Computed values

| compound | space group | case | measured | theory | remark | result |
|---|---|---|---|---|---|---|
| rhombohedral Ag1 Ca1 Cl1 Se1 | R$\bar{3}$m, rhombohedral | (0001) in-plane biaxial strain of +3%, no out-of-plane cell relaxation | - | HSE06+D3 | without LO-TO splitting | highest optical phonon frequency at Γ 241 1/cm |
| triclinic Ge1 O2 | P1, triclinic | - | Ge1 O2 (P42/mnm): volume = 9.23 Å³/atom (diffraction) | PET-OMat-S (machine-learned potential) | - | mean atomic volume 20 Å³/atom |
| tetragonal Ag8 Pt1 | I4/mmm, tetragonal | - | - | r²SCAN+rVV10 | - | DOS near E$_{F}$ (about ±0.2 eV) 0.245 states/eV per atom |
| ZrPt8 | I4/mmm | - | - | LDA | - | DOS near E$_{F}$ (about ±0.4 eV) 0.855 states/eV per atom |
| tetragonal Ge1 Mg2 N4 Sn1 | I$\bar{4}$, tetragonal | - | - | r2SCAN | - | harmonic mean of the directional hole effective masses 0.529 m_e |
| triclinic Au1 Ca1 F5 | P$\bar{1}$, triclinic | - | - | r2SCAN | - | mean atomic volume 17 Å³/atom |
| monoclinic Cl4 Cs1 K2 Tl1 | P2/m, monoclinic | - | - | LDA | - | formation energy from the elements -1.9 eV/atom |
| hexagonal In1 Sb2 Ti6 | P$\bar{6}$2m, hexagonal | - | - | r2SCAN | doubtful | room-temperature resistivity 65 μΩ·cm |
| Ti8Mo2NiPd | I4/mmm | - | - | r²SCAN+rVV10 | - | mean atomic volume 16 Å³/atom |
| orthorhombic N1 Nb1 S1 | Immm, orthorhombic | - | - | PET-MAD-S 1.6 (machine-learned potential) | - | lowest zone-centre optic mode frequency (negative when imaginary) 122.6 1/cm |
| tetragonal Se4 Sn1 Zr1 | I$\bar{4}$, tetragonal | - | - | HSE06 | - | calculated E$_{gap}$ 1.7 eV |
| monoclinic Br3 Cu2 I1 K6 | C2, monoclinic | - | - | rev-vdW-DF2 | doubtful | harmonic mean of the directional hole effective masses 4.753 m_e |
| tetragonal Al1 Ta8 | I4/mmm, tetragonal | - | - | EAM (force field) | without LO-TO splitting | highest optical phonon frequency at Γ 244 1/cm |
| In3NSb2 | I-4m2 | - | - | HSE06 | - | calculated E$_{gap}$ 0.0 eV |
| rhombohedral Cr1 Mo2 O6 V1 | R3, rhombohedral | external pressure of 4 GPa | - | r²SCAN+rVV10 | - | DOS near E$_{F}$ (about ±0.2 eV) 0.425 states/eV per atom |
| trigonal Mg2 Pd2 Sc1 | P$\bar{3}$m1, trigonal | - | - | SCAN+rVV10 | - | formation energy from the elements -0.7 eV/atom |